Computed values

When Ga4Al4P3As5 (space group Pm) (-1.6% axial strain in the [010] direction) is calculated with GFN1-xTB (tight binding), the volume is 22 Å³ per atom.

We ran GGA-PBEsol on PbBaZr2O6 (space group P4/mmm) and found that its volume is 14 Å³ per atom.

We ran r²SCAN on a sheet of Pb2NBr and found that its electron affinity is 4.7 eV.

When Ga4PAs3 (space group Pm) (0.5 GPa) is calculated with GGA-PBEsol, the volume is 22 Å³ per atom.

We ran GGA-PBE on SnSiO4 (space group Cc) (-1% axial strain in the [100] direction) (remark: doubtful) and found that its hole mass (harmonic mean over directions) is 5.715 m_e.

We ran GGA-PBEsol on SrCaSn2O6 (space group Fm-3m) and found that its bulk modulus is 159 GPa.

When SnSi2C3 (space group P3m1) ((0001) biaxial strain, ε∥ = -3%, ε⊥ = 0) is calculated with revTPSS, the calculated band gap is 0.0 eV.

When TiNbAlC (space group P-6m2) (+2% axial strain in the [0001] direction) is calculated with GGA-PBE, the density of states within about 0.2 eV of the Fermi level is 0.340 states/eV per atom.

When a sheet of PtSe2 is calculated with GGA-PBEsol, the calculated band gap is 1.4 eV.

We ran PBE+D3(BJ) on SnPtS4 (space group P2/m) (+1% biaxial strain parallel to (001)) and found that its calculated band gap is 0.8 eV.

We ran PBE+D3(BJ) on berndtite (stannic sulfide) (space group P-3m1) (shear strain of +2.25% between the [11-20] and [0001] directions) (remark: without LO-TO splitting) and found that its highest zone-center phonon is 333 cm⁻¹. As measured, unstrained SnS2 (P-3m1) has a highest zone-centre phonon of 339 cm⁻¹ (single crystal, room-temperature far-infrared reflectivity).

We ran revPBE on a two-dimensional crystal of stannic selenide (biaxially strained in plane by +2.4%) (remark: without LO-TO splitting) and found that its highest zone-center phonon is 234 cm⁻¹.

When hexagonal lanthanum sesquioxide (+1.5% biaxial strain parallel to (0001)) is calculated with PET-OMat-S+D3(BJ) (machine-learned potential) (remark: without LO-TO splitting), the highest zone-center phonon is 434 cm⁻¹. As measured, unstrained La2O3 (P-3m1) has a highest zone-centre phonon of 408 cm⁻¹ (single crystal, Raman spectroscopy).

We ran GGA-PBE on greenockite (cadmium monosulfide) (remark: without LO-TO splitting) and found that its highest zone-center phonon is 280 cm⁻¹. Measurements on CdS (F-43m) find a highest zone-centre phonon of 246 cm⁻¹ (film, 4.1 nm, 100 K, in situ resonant Raman).

We ran rev-vdW-DF2 on Mo4STe7 (space group Pm) and found that its electron effective mass is 0.61 electron masses.

We ran rev-vdW-DF2 on SnGeO2 (space group Cm) and found that its formation energy is -1.3 eV per atom.